r2SCAN+SOC run on MgSnSiO5 (space group Amm2), +2.4% uniaxial strain along [001] finished: calculated minimum direct energy gap = 3.219 eV
HSE06@PBE run on GeO8Zr3 (space group Pmm2) finished: calculated minimum direct energy gap = 3.798 eV
HSE06 run on La2O7ScTa (space group Cmmm) finished: calculated minimum direct energy gap = 4.191 eV
GLLB-SC run on 4H-SiC (space group P63mc) finished: calculated minimum direct energy gap = 4.724 eV; vs observed: SiC (cubic, F-43m): smallest direct gap = 6.0 eV (300 K)
rVV10 run on GeSnO2 (space group Cmc21), on the lattice of CdSnO2 finished: calculated minimum direct energy gap = 1.918 eV
B3LYP run on PbSeSnTe (space group Pmn21), under 1.5 GPa pressure finished: calculated minimum direct energy gap = 1.510 eV
RPBE run on NbO5Ta (space group I4mm), under 2 GPa pressure finished: calculated minimum direct energy gap = 1.399 eV
r²SCAN run on ordered Sn0.5Si0.5O2 (space group P21), uniaxially strained by +3.6% along [100] finished: calculated minimum direct energy gap = 3.286 eV
HSE03 run on SrBaTi2O6 (space group P4/mmm) finished: calculated minimum direct energy gap = 3.289 eV; vs observed: SrBaTi2O6 (alloy, Pm-3m): smallest direct gap = 3.96 eV (film, optical transmittance)
PBE+D3(BJ) run on t-Se, under uniaxial strain of +1.6% in the [11-20] direction, other dimensions fixed finished: calculated minimum direct energy gap = 0.524 eV; vs observed: unstrained Se (P3221): smallest direct gap = 1.95 eV (at an unstated temperature)
GFN1-xTB (tight binding) run on Mo2S7SeW2 (space group P3m1) (remark: doubtful: it relaxed to a cell whose proportions differ from the given one's by over 8%) finished: calculated minimum direct energy gap = 0.679 eV
HSE06@PBE run on MgZnSi2N4 (space group P21) finished: calculated minimum direct energy gap = 5.522 eV